DFT results

Formula	Symmetry	Theory	Volume [Å³ per atom]	experiment
YAg4Al2	I4/mmm	r²SCAN	18.3	-
Cr3B4	Immm	PBEsol	7.8	volume 8.20 Å³/atom (diffraction)
Cd3 S1 Se2	#9	r2SCANh	27.5	-
Mg7 Sr2	#166	r²SCAN	29.1	-
Cs1 Dy1 O8 W2	#49	r2SCAN+rVV10	15.8	-
Ag2 In5 Sr1	#71	r²SCAN	25.1	-
Sr3Ga2N4	Pnna	HSE06	16.1	-
monoclinic lithium zirconate	-	PBE0	10.1	-
Cu2 S2 Se2 Si1 Zn1	#5	r2SCAN+rVV10	19.2	-
Nb6 Pd1 Ru1	#200	PBEsol	16.8	-
CuMg31O32	P4/mmm	r²SCAN	9.3	-
Ga1 Ni2 V1	#139	r²SCAN	11.9	Ga1 Ni2 V1 (Fm-3m): volume 12.23 Å³/atom (diffraction)
Ba6 Pd1	#62	r²SCAN	59.7	-
Bi2 Pb1 Pd4 Sn1	#8	r2SCAN+rVV10	20.4	-
Sb1 Sc1 Zr1	#139	r²SCAN	23.1	-
C1 Ta1 Ti1	#156	r²SCAN	13.4	-